DFT results

1. Ca2CoFeO5 (Ima2): DFT-r2SCAN V/N 12 Å³/atom; vs lab value: Ca2CoFeO5 (Pbcm): volume 12.24 Å³/atom (293 K, diffraction)
2. Y₆Ir₂O (P2₁/c): DFT-r2SCAN V/N 24 Å³/atom
3. MgO (I4/m): r2SCAN+U V/N 14 Å³/atom; vs lab value: MgO (Fm-3m): volume 9.34 Å³/atom (diffraction)
4. La4AsP3 (Pm-3m): r2SCAN+rVV10 V/N 28 Å³/atom
5. HfNb₂C₃ (P3̄m1): DFT-r2SCAN V/N 12 Å³/atom
6. NaGaTe₂ (I4/mcm): r2SCAN+rVV10 V/N 28 Å³/atom
7. Sr3Cu2F12 (Ia-3d): DFT-r2SCAN V/N 15 Å³/atom
8. AgHf₂Te₄ (P2/m): r2SCAN+rVV10 V/N 28 Å³/atom